Calculated properties

formula, space group, case, theory, remark, result, observed
Hf2Li, I4/mmm, on the lattice of Hf2Ag, PBEsol, -, density of states within about 0.2 eV of the Fermi level 0.566 states/eV per atom; mean Fermi velocity 3.898 10⁵ m/s, -
GeSnS3Se, P3m1, -, PET-OMAD-S+D3(BJ) (machine-learned potential), without LO-TO splitting, top optical phonon 368 cm-1, -
SnGeSi2O8, Pm, +2% (010) biaxial strain, LDA, -, "energy relative to the unstrained cell 9.494 meV/atom; mean in-plane stress, positive in tension 8.096 GPa", -
CoRu, R-3m, applied [11-20]–[0001] shear of +1.12%, MACE-MPA-0 (machine-learned potential), not the ground state, energy relative to the unstrained cell 0.665 meV/atom; shear stress 1.507 GPa, -
Al2O3, R3m, -, PBEsol, -, volume 9.1 Å³/atom, Al2O3 (R-3c): volume 8.50 Å³/atom (diffraction)
Ti2V3Ga3, P63/mcm, -, PBE, -, energy of formation -0.15 eV/atom, -
galena (PbS), Fm-3m, +0.75% uniaxial strain along [001], PBE, -, lowest optical phonon at the zone centre (negative if imaginary) 39.12 cm⁻¹, -
YSi2NbO8, I-4, -, r2SCAN, doubtful: it includes the strain energy of another functional's geometry, energy of formation -3.11 eV/atom, -